CdCr2Te4 [Fd-3m, No. 227] | SevenNet-l3i5 (machine-learned potential) | volume: 28.9 Å³ per atom
GeSi3O8 [C2/m] | rigid-ion Morse (force field) | volume: 8.6 Å³ per atom
ordered Hf0.5Zr0.5SSe [P-3m1, No. 164] | r2SCAN+rVV10 | volume: 24.0 Å³ per atom
YCrGe3 [P63/mmc, No. 194], ferromagnetic (0001) planes stacked antiferromagnetically | DFT-PBEsol | volume: 17.4 Å³ per atom
tantalum(V) oxide [Cmmm, No. 65] | PET-OMat-S+D3(BJ) (machine-learned potential) | volume: 14.0 Å³ per atom [experimental value: Ta2O5 (Pmmm): volume 12.73 Å³/atom (diffraction)]
TiNbCuAl5 [P4/mmm, No. 123] | PET-MAD-S 1.6 (machine-learned potential) | volume: 15.3 Å³ per atom
Ga7N2P3As2 [Cm, No. 8] | DFT (LDA) | volume: 17.5 Å³ per atom
rocksalt germanium monotelluride | WC | volume: 26.3 Å³ per atom [experimental value: volume 27.27 Å³/atom (diffraction)]
sinoite (disilicon dinitride oxide), (001) biaxial strain, ε = -1.6% | PBEsol+D3(BJ) | volume: 11.4 Å³ per atom [experimental value: unstrained Si2N2O (Cmc21): volume 11.82 Å³/atom (diffraction)]
Au2ZnSiS4 [I-42m, No. 121] | PET-OMAD-S (machine-learned potential) | volume: 20.0 Å³ per atom
NiRu [R-3m, No. 166], (0001) biaxial strain, ε = +3.6% | DFT-r2SCAN | volume: 12.9 Å³ per atom
AlB5P6 [Cm, No. 8], -1.6% uniaxial deformation along [100] | DFT-PBE | volume: 13.0 Å³ per atom
ordered InP0.4As0.6 [Cm, No. 8] | PET-OMat-S (machine-learned potential) | volume: 28.3 Å³ per atom
WTi2VO8 [Pmmm, No. 47], -1.5% uniaxial deformation along [100] | PW91 | volume: 10.7 Å³ per atom
HfTiZr2O8 [I-42m] | DFT-PBE | volume: 11.2 Å³ per atom
CSi3 [P3m1, No. 156], 1.5 GPa | DFT (LDA) | volume: 14.8 Å³ per atom
CsKNO8Cl [I-4m2, No. 119] | SevenNet-0 (machine-learned potential) | volume: 17.0 Å³ per atom
L10 NiFe | CHGNet 0.3.0 (machine-learned potential) | volume: 11.2 Å³ per atom [experimental value: volume 11.49 Å³/atom (diffraction)]
Re2MnO6 [P42/mnm] | PBE+U | volume: 11.7 Å³ per atom
Ir2TlSi2 [P-3m1, No. 164] | PET-OMat-S (machine-learned potential) | volume: 17.4 Å³ per atom
LaGaAs2 [P3m1, No. 156], 4 GPa | vdW-DF-C09 | volume: 27.9 Å³ per atom
Ca3CdF8 [Cmmm, No. 65], -3% uniaxial deformation along [001] | SevenNet-l3i5 (machine-learned potential) | volume: 13.8 Å³ per atom
Li2AuIn [F-43m, No. 216], 5 GPa | DFT (LDA) | volume: 15.1 Å³ per atom [experimental value: Li2AuIn (F-43m) at ambient pressure: volume 16.90 Å³/atom (diffraction)]
zinc(II) oxide [F-43m, No. 216] | DFT (LDA) | volume: 11.2 Å³ per atom [experimental value: ZnO (P63mc): volume 11.80 Å³/atom (diffraction)]
HfWTi2Si4 [Pm, No. 6], +2% uniaxial deformation along [010] | PET-OMAD-S (machine-learned potential) | volume: 15.0 Å³ per atom
ZrC2O6 [C222], at 1.5 GPa | DFT-r2SCAN | volume: 12.2 Å³ per atom
Fe2PtPd [Cmmm, No. 65] | EAM (force field) | volume: 13.0 Å³ per atom
Ga2AlP3 [I-4m2], -0.75% biaxial strain in the (001) plane | MACE-MPA-0 (machine-learned potential) | volume: 20.7 Å³ per atom
CuMg [Pm-3m, No. 221] | PET-OMat-S (machine-learned potential) | volume: 15.5 Å³ per atom
VWSe2Te2 [P3m1, No. 156] | PBE+D3(BJ) | volume: 21.7 Å³ per atom
magnesium dititanate [Pmmn, No. 59] | SevenNet-l3i5 (machine-learned potential) | volume: 12.6 Å³ per atom [experimental value: MgTi2O5 (Cmcm): volume 11.37 Å³/atom (diffraction)]
Ta2NbCo9 [P4/mmm, No. 123], 10 GPa | DFT-PBEsol | volume: 11.2 Å³ per atom